First-principles data

In2AlP2As [Cm, no. 8]
functional: r²SCAN
CBM effective mass: 0.11 m₀

Sr2Ca2MgCdP4 [Cm, no. 8], under uniaxial strain of +2% in the [100] direction
functional: GGA-PBEsol
CBM effective mass: 0.35 m₀

Tl2SeCl4Br2 [I4/mmm], +3% biaxial strain in the (001) plane
functional: HSE
CBM effective mass: 0.52 m₀

Na4SrTe2F2 [P4/mmm, no. 123]
functional: r²SCAN+D4
CBM effective mass: 0.45 m₀

C4H4AlI3N2 [P-1, no. 2], same cell size and shape as C4H4GaI3N2
functional: r²SCAN+D3(BJ)
remark: doubtful
CBM effective mass: 4.83 m₀

ZnTe [F-43m], +1.12% shear strain between [110] and [001]
functional: GLLB-SC
CBM effective mass: 0.09 m₀
observed: unstrained ZnTe (F-43m): electron mass 0.13 m_e

C2H4N4 [P21/c, no. 14], pressurized to 0.5 GPa
functional: optB88-vdW
remark: doubtful
CBM effective mass: 1.46 m₀

Sr2AlNbO6 [Fm-3m, no. 225], under uniaxial strain of +3.6% in the [111] direction
functional: LDA
CBM effective mass: 0.86 m₀

rock-salt SrO [Fm-3m], +3% biaxial strain in the (110) plane, other dimensions held
functional: r²SCAN
CBM effective mass: 0.53 m₀
observed: unstrained SrO (Fm-3m): electron mass 0.77 m_e (polaron, Hall mobility)

BiOF [R-3m, no. 166], applied [1-100]–[0001] shear of +4.5%
functional: r²SCAN+D3(BJ)
CBM effective mass: 0.52 m₀

BaGa2Se4 [Cccm, no. 66]
functional: vdW-DF2
CBM effective mass: 0.39 m₀

Hf3Si3N8 [R3, no. 146], biaxially strained by +1.5% in the (0001) plane
functional: MS2
CBM effective mass: 0.89 m₀